trigonal VMnKO$_{4}$ (space group No. 150)
functional: r²SCAN+U
average volume per atom: 16.3 Å^3/atom
observed: VMnKO4 (P21/c): volume 14.10 Å³/atom (293 K, diffraction)

ScFe6Ge4As2 (space group P6/mmm)
functional: DFT (PBE)
average volume per atom: 14.1 Å^3/atom